HSE predicts that ordered Ba0.75Ca0.25S (P4/mmm) has a lattice constant a of 4.441 Å, a lattice constant c of 12.47 Å, a density of 3.920 g/cm³ and a mean distance to the nearest neighbour of 3.016 Å.

HSE gives Al2Co3Ir2Pt (Pmmm) (remark: doubtful: it includes the strain energy of another functional's geometry) a formation energy of -0.59 eV per atom.

GGA-PBEsol gives BeCdMg4S6 (P2/m) a hole mass (harmonic mean over directions) of 0.800 m_e, a shear modulus (Hill average) of 29.75 GPa, a Young's modulus (Hill average) of 79.53 GPa, a Poisson's ratio (Hill average) of 0.337 and a longitudinal speed of sound in a polycrystal of 6.003 km/s.

r²SCAN gives Co6Fe2Pd (C2/m) a theoretical band gap of 0.00 eV.

PET-MAD-S 1.6 (machine-learned potential) predicts that BiCsH (C2/m) has a bulk modulus of 9 GPa.

PET-OMAD-S (machine-learned potential) predicts that MgIn2P2 (P63/mmc) has an elastic constant C44 of 22.47 GPa, a Poisson's ratio (Hill average) of 0.290, a longitudinal speed of sound in a polycrystal of 4.587 km/s, a transverse speed of sound in a polycrystal of 2.495 km/s and an elastic Debye temperature of 293.7 K.

r2SCAN+D4 gives C6H5ClN2 (P-1) (remark: doubtful) a hole mass (harmonic mean over directions) of 4.207 m_e.

HSE06+D3 gives LuScH2Br4 (P-62m) a density of 5.416 g/cm³, a mean distance to the nearest neighbour of 2.426 Å, a lattice constant a of 6.342 Å and a lattice constant c of 14.30 Å.

PET-OMAD-S (machine-learned potential) predicts that PPtRu (F-43m) (+0.5% biaxial strain parallel to (110)) has a volume of 14.3 Å³ per atom.

HSE06+D3(BJ) gives Ga4Se3S (P63mc) (+1.2% uniaxial strain along [1-100]) a theoretical band gap of 1.89 eV.

rev-vdW-DF2 predicts that monoclinic tantalum ditelluride (C2/m) (at 1.5 gigapascals) has a volume of 25.5 Å³ per atom. In the lab, TaTe2 (C2/m) at ambient pressure shows a volume of 26.32 Å³/atom (diffraction).

TM predicts that GaSiZr6 (P-6m2) has a volume of 19.9 Å³ per atom.